DFT results

1. Mg$_3$S$_2$Se [P3m1]: BLYP calculated largest energy gap near the Fermi level 3.052 eV, calculated HOMO-LUMO gap 3.052 eV
2. ScGe$_2$SbTe$_5$ [P3m1], Cl$_{\mathrm{Te}}$ (next to 6 Ge), doped with 5% chlorine: r2SCAN+rVV10 cell length a 4.204 Å, c-axis length 17.11 Å, ⟨d⟩ from the doped site to its 6 NNs 3.035 Å, lattice volume change on a per-atom basis 0.114 %
3. Ge$_3$N$_4$ [I-43d], S$_{\mathrm{N}}$, 1 out of 16: rSCAN calculated largest energy gap near the Fermi level 1.221 eV, calculated HOMO-LUMO gap 0.000 eV
4. Zr$_2$N$_2$O [Pnma]: WC calculated energy band gap 0.0 eV
5. Sr$_2$ZrRuO$_6$ [I4/m]: LDA (remark: doubtful: it includes the strain energy of another functional's geometry) mixing enthalpy with respect to I4/mcm SrRuO$_3$ and I4/mcm SrZrO$_3$ -11.41 meV/atom
6. Al$_3$Ga$_3$As$_4$Bi$_2$ [Cm], neutral As$_{\mathrm{i}}$, vs. pure elements, 48 atoms/cell: MACE-MPA-0 (machine-learned potential) E$_{form}$ 1.4 eV
7. InGa$_2$AlP$_4$ [P-4m2], neutral In$_{\mathrm{Ga}}$, vs. pure elements, 32 atoms/cell: PBEsol E$_{form}$ 0.5 eV
8. TiGeSi [Fdd2], (010) surface, 6.4 Å film: LDA mean nearest-neighbour distance 2.569 Å, film thickness t from the outermost nuclear positions 4.490 Å, shortest interatomic distance d$_{min}$ 2.535 Å
9. HfW$_2$TiO$_8$ [Cmmm]: RPBE density of electronic states g(E) within roughly 0.4 eV on either side of the Fermi level 0.394 states/eV per atom
10. MgHf$_2$N$_3$I [P4/mmm]: PET-OMat-S (machine-learned potential) (remark: without LO-TO splitting) highest Γ-point phonon frequency 684 cm-1
11. RhCo(010) slab [Amm2], 7.4 Å slab: r2SCAN magnetic moment per atom 1.5 μB/atom
12. SnCdTe$_2$ [R-3m], neutral v$_{\mathrm{Cd}}$, vs. pure elements, 28 atoms/cell: PBEsol E$_{form}$ 0.7 eV
13. HfTaC$_2$(10-10) slab [R-3m], 3.7 Å slab: PBE mean nearest-neighbour distance 2.128 Å, film thickness t from the outermost nuclear positions 2.469 Å, shortest interatomic distance d$_{min}$ 2.062 Å
14. Cd$_2$Zn$_3$S$_3$Se$_2$ [R3m]: MACE-MPA-0+D3(BJ) (machine-learned potential) atomic volume 23 Å³/atom
15. zinc-blende ZnS [F-43m]: PBE static dielectric constant ε$_0$ 10 [measured: static permittivity = 8.9 (300 K, oscillator fit to infrared reflectivity)]
16. Li2ZnCl4 [I41/amd]: PBE0 calculated largest energy gap near the Fermi level 6.640 eV, calculated HOMO-LUMO gap 6.640 eV